At the DFT (r2SCAN) level, the CdZn4Se4Te (100) surface (space group I-4m2, tetragonal) (t_film = 4.1 Å) shows a CBM depth below vacuum of 3.35 eV. At the optB88-vdW level, LuSbI6 (space group C2, monoclinic) shows a directionally averaged hole effective mass (harmonic mean) of 1.071 m_0. According to HISS, the InGaPAs (010) surface (space group Pmm2, orthorhombic) (t_film = 6.1 Å) has a CBM depth below vacuum of 4.67 eV. According to DFT (PBEsol), WMoGeSi3 (space group P4/mmm, tetragonal) has a mean density of states in a window of roughly ±0.4 eV centred on E_F of 0.157 states/eV per atom. According to hybrid DFT (HSE06), a titanium dopant on a niobium site (TiNb) (site 4 of 4) in MgNb4O10 (space group P1, triclinic) (site fraction 1/8) (remark: doubtful: it includes the strain energy of another functional's geometry) has a substitution energy E_sub of -0.89 eV. At the DFT (r2SCAN) level, the (110) surface of Y2ZnAl (space group Fm-3m) (5.0 Å film) shows a surface energy σ of 1.19 J/m2. At the DFT (r2SCAN) level, β-Sr2SiO4 (space group P2_1/c, monoclinic) shows an a of 5.674 angstrom, a unit cell dimension b of 7.089 angstrom, a lattice constant c of 11.01 angstrom and a cell angle beta (conventional cell) of 117.8 deg. As measured, it has a = 5.661, b = 7.081 Å (298 K, synchrotron powder X-ray diffraction, on the paper's own axes). At the HISS level, Sc2ZrNi4Si4 (space group Immm, orthorhombic) shows a mean density of states in a window of roughly ±0.4 eV centred on E_F of 0.321 states/eV per atom.